Simulation summary

VASP (LDA) gives cadmium ejected from its lattice site in GaSb under an applied strain of −1.1% a TDE of 6.41 eV, a knock-on threshold electron energy of 261 keV, a barrier to recombination of 0.261 eV and a ΔV_rel of the defect pair of -16.4 Å3.
r2SCAN+rVV10 predicts that a (01-11) slab of Al2SrH2 in P-3m1 has a surface energy σ of 0.98 J/m².
r2SCAN predicts that LaTbAl4 in F-43m has a volumetric mass density of 5.27 g cm⁻³, a formation energy with respect to competing phases of 23 meV/atom and an electronic DOS g(EF) of 0.79 per eV per atom.
r2SCAN+rVV10 gives Ir4Ca3Ge4 in I-43m a V/N of 19.6 Å³ per atom.
a hybrid's calculation of manganese's light (HSE06 ΔSCF on r2SCAN+U's structure, scaled to measurement) gives Ba2MgB6O12 in R-3 an Eem(Mn²⁺) of 2.01 eV.
VASP (PBEsol) gives SnO:Na ([Na] = 10^16.3 cm⁻³, growth temperature 300 °C, anion share 1) a log10 hole carrier concentration (cm-3) of 19.35 and a μ − μ_sat of -0.189 eV.
r2SCAN predicts that NbCo2Ni in Ama2 has an E_form of -0.13 eV/atom.
r2SCAN predicts that a (11-22) slab of Ir3Zr5Si in P63/mcm (same facet, different termination) has a surface energy σ of 1.55 J/m².
r2SCAN predicts that a (1 0 0) slab of CdPtBa in Pnma has a work function of 2.06 eV.
r2SCAN+rVV10 gives a (0001) slab of β-ZrNCl an ionisation potential from a semi-local functional of 6.73 eV and an electron affinity at the semilocal level of 4.68 eV.
r2SCAN+rVV10 gives InTlCl6 in C2/m a computed Eg^dir of 2.10 eV.
HSE (33% exact exchange) defect energies in mass action gives GaSb doped to 10^20.27 cm⁻³ with zinc, grown at 700 °C in 10^−1 bar of hydrogen with the anion chemical potential a fraction 0.7 of the way from the anion-poor to the anion-rich limit, and subsequently annealed at 450 °C a log10 hole carrier concentration (cm-3) of 20.27, a log₁₀ of the concentration of compensating charges in cm⁻³ of 17.64, a log₁₀ of the solute saturation concentration in cm⁻³ of 20.55 and a μ − μ_sat of -0.192 eV.